## CdI2-type hafnium(IV) sulfide, ε = +3.6% along [1-100], all other strain components zero
r2SCAN+rVV10 results
energy relative to the unstrained cell: 12.94 meV/atom
uniaxial stress, positive in tension: 5.133 GPa

## SrHg2O3 (Immm)
HSE06 results
remark: doubtful: it includes the strain energy of another functional's geometry
formation energy: -0.96 eV per atom

## TiNiSi (C2/m)
LDA results
remark: doubtful: it includes the strain energy of another functional's geometry
formation energy: -0.77 eV per atom

## monoclinic NP3Pt2 (P21, monoclinic)
MACE-MPA-0 (machine-learned potential) results
transverse speed of sound in a polycrystal: 2.558 km/s
elastic Debye temperature: 349.2 K

## Ta2CoRh3 (P-1)
r2SCAN results
volume: 14.5 Å³ per atom

## cubic CuMgRuSc (F-43m, cubic)
MACE-MPA-0 (machine-learned potential) results
shear modulus (Hill average): 39.88 GPa
Young's modulus (Hill average): 107.0 GPa
elastic constant C11: 142.3 GPa
elastic constant C12: 98.10 GPa
elastic constant C44: 59.19 GPa
Poisson's ratio (Hill average): 0.342

## tetradymite (Bi2STe2) (R-3m, rhombohedral), shear strain of +1.12% between the [1-100] and [0001] directions
TASK results
calculated smallest direct gap: 1.079 eV
lab value: unstrained Bi2STe2 (R-3m): band gap 0.22 eV (polycrystal, from the Seebeck coefficient against temperature)

## tetragonal ordered Ba0.5Ca0.5Si2 (I-4m2, tetragonal)
LDA results
calculated band gap: 0.00 eV